Calculated properties

β-PbO2 ((110) in-plane biaxial strain of +0.5%) was studied in SCAN+rVV10, where its volume equals 14.1 Å³ per atom. In the lab, unstrained PbO2 (P42/mnm) shows a volume of 13.87 Å³/atom (diffraction).
Sb4TeSe3Cl4 (P3m1, trigonal) ((0001) in-plane biaxial strain of -2.4%) was studied in HSE06+D3, where its volume equals 29.3 Å³ per atom.
Within r2SCAN+D3(BJ)-ATM, TiRhPtCu (Pmmm) (at 6 GPa) is found to have a computed band gap of 0.00 eV.
InAlO3 (R3c, rhombohedral) ((10-10) in-plane biaxial strain of -1%) was studied in HSEsol, where its computed smallest direct gap equals 4.059 eV.
Within r2SCAN+D4, Yb4Bi2O (I4/mmm) is found to have an onset of strong absorption (10 per μm) of 1.795 eV, a reflectance at 589 nm of 34.30 %, a refractive index at 589 nm of 3.608, an extinction coefficient at 589 nm of 0.857, a refractive index at 193 nm of 1.358 and an extinction coefficient at 193 nm of 1.970.
Ba2Ag4InGe3 (P-4m2, tetragonal) was studied in MS-B86bl, where its formation energy equals -0.33 eV per atom.
C6H6S6 (P2_1/c, monoclinic) (1.5 GPa) was studied in r2SCAN+D3(BJ), where its electron effective mass equals 1.40 electron masses.
Within PET-MAD-S 1.6 (machine-learned potential), SnGeP2 (I-42d, tetragonal) is found to have a volume of 22.5 Å³ per atom.